Formula; Space group; Case; observed; Functional; Remark; Result
Re2O7; P212121; -; -; rVV10; -; calculated band gap 2.69 eV
PbAlO(BO3); Pnma; -; -; revPBE+D3; -; ΔHf -2.27 eV/atom
Sm2Mn3Sb4S12; C2/m, no. 12; -; volume = 22.05 Å³/atom (293 K, diffraction); vdW-DF3-opt2; -; mean atomic volume 21.3 Å3/atom
vacancy-ordered double perovskite Cs2TeBr6; Fm-3m; on the r2SCAN+rVV10 structure; -; PBE0; -; calculated min. direct gap 3.45 eV
violet tungsten oxide; P2/m, no. 10; -; -; revPBE; -; magnetic moment per atom 0.00 Bohr magnetons per atom
CsLu7Se11; Cmce; -; -; DFT-PBE; -; ΔHf -1.79 eV/atom
Ba2CuTeO6; C2/m, no. 12; -; -; rVV10; -; site-resolved spin magnetic moment of Cu 0.53 Bohr magnetons
Cs2SnP2Se6; P21/c; -; band gap = 2.06 eV (monoclinic); PBE0; -; calculated min. direct gap 3.52 eV
cubic magnesium germanide; -; r²SCAN-relaxed geometry; refractive index = 3.73; hybrid DFT (HSE06); on the structure from r²SCAN, of the electrons alone, at long wavelengths; "index of refraction (n) 3.66; birefringence Δn 0.000"
gadolinium gallium garnet (Gd3Ga5O12); -; -; longitudinal speed of sound = 6.4 km/s (garnet, single crystal, 293 K, Hill average of single-crystal constants, adiabatic, ultrasonic pulse), transverse speed of sound = 3.529 km/s (garnet, single crystal, 298 K, Hill average of single-crystal constants, adiabatic, ultrasonic pulse), Debye temperature = 512 K (garnet, single crystal, from elastic constants, from measured elastic constants, Brillouin scattering); optB88-vdW; -; "longitudinal elastic wave velocity 6.17 km s⁻¹; transverse sound velocity vt 3.37 km s⁻¹; TD 487 K"
Cs2HgSe2; Pbam, no. 55; -; a = 8.185, b = 10.33, c = 4.711 Å (single crystal, 100 K, single-crystal X-ray diffraction, on the paper's own axes); DFT (r2SCAN); -; "unit-cell edge length a 8.317 Å; b 10.464 Å; unit-cell parameter c 4.799 Å"
TlAsSe2; P2_1/c, no. 14; -; -; HSEsol; -; calculated band gap 1.41 eV